{"compound": "Rh3O4", "space_group": "Fd-3m", "system": "on the lattice of Co3O4", "method": "DFT-PBE", "calculated band gap [eV]": 0.00}
{"compound": "2H-InAs", "method": "DFT (LDA)", "lowest optical phonon at the zone centre (negative if imaginary) [cm⁻¹]": 39.83}
{"compound": "InGaPAs", "space_group": "Cm", "system": "uniaxial strain ∥ [010]: +1.5%, transverse dimensions constant", "method": "PET-OMAD-S (machine-learned potential)", "energy relative to the unstrained cell [meV/atom]": 1.849, "uniaxial stress, positive in tension [GPa]": 1.628}
{"compound": "YAlGa2N4", "space_group": "I-4", "system": "uniaxial strain ∥ [001]: +1.6%, transverse dimensions constant", "method": "mBJ", "electron effective mass [electron masses]": 0.32}
{"compound": "AuCuO", "space_group": "Cmme", "method": "DFT-PBE", "remark": "doubtful: the gap is so narrow that the bands may be inverted", "electron effective mass [electron masses]": 0.50}
{"compound": "ordered Ga0.25Sc0.75N", "space_group": "Pmm2", "system": "P = 4 GPa", "method": "DFT-PBE", "calculated band gap [eV]": 1.09}
{"compound": "Ge3C", "space_group": "P3m1", "method": "GFN1-xTB (tight binding)", "density of states within about 0.2 eV of the Fermi level [states/eV per atom]": 0.144, "shear modulus (Hill average) [GPa]": 31.02, "Young's modulus (Hill average) [GPa]": 83.90, "elastic constant C11 [GPa]": 128.5, "elastic constant C12 [GPa]": 83.03, "elastic constant C13 [GPa]": 57.18}
{"compound": "AsVSe4", "space_group": "P-6m2", "method": "optB88-vdW", "magnetic moment [μB per atom]": 0.16}
{"compound": "OsNi2Si", "space_group": "Fm-3m", "system": "fixed MnNi2Si cell", "method": "DFT (r2SCAN)", "magnetic moment [μB per atom]": 0.00}
{"compound": "Pb2ScTaO6", "space_group": "Pmm2", "method": "rVV10", "formation energy [eV per atom]": -2.55}
{"compound": "WCo2", "space_group": "Fd-3m", "method": "PET-OMat-S (machine-learned potential)", "longitudinal speed of sound in a polycrystal [km/s]": 5.307, "transverse speed of sound in a polycrystal [km/s]": 2.933, "elastic Debye temperature [K]": 425.0}
{"compound": "anatase HfO2", "space_group": "I4_1/amd", "system": "P = 9 GPa", "method": "PET-OMat-S (machine-learned potential)", "volume [Å³ per atom]": 13.5, "experiment": "HfO2 (P21/c) at ambient pressure: volume = 11.53 Å³/atom (diffraction)"}